Compound; Symmetry; System; Functional; Formation energy [eV/atom]; measured
AlP; Pm-3n; -; r²SCAN; -0.54; AlP (F-43m): formation enthalpy -164.5 kJ/mol, or -0.8525 eV/atom (298 K, relative to white phosphorus)
monoclinic LuCuS2; #14; -; r²SCAN; -1.51; -
orthorhombic iron germanium sulfide (Fe2GeS4); #31; -; r²SCAN; -0.47; -
PaCo2Si2; I4/mmm; -; r²SCAN; -0.52; -
tetragonal CaCo2P2; #139; NM calculation; r²SCAN; -0.81; -
tetragonal Rb2NiMnBr6; #127; -; r²SCAN+U+rVV10; -1.36; -
tetragonal Ti2H3; #134; -; GGA-PBE; -0.43; TiH1.5 (alloy, Fm-3m): formation enthalpy -98.39 kJ/mol (reaction calorimetry with H2 gas at 323 K)
Mg2Cu2ZnSi; Ama2; -; r²SCAN; -0.20; -
NbSe2Cl2; P-1; -; r²SCAN+rVV10; -1.17; -
tetragonal NaTaWO6; #139; -; r²SCAN; -2.62; -
CsAg3Te2; C2/m; -; r²SCAN+rVV10; -0.48; -
diaspore-type cobalt hydroxide fluoride; -; -; r²SCAN+rVV10; -1.54; -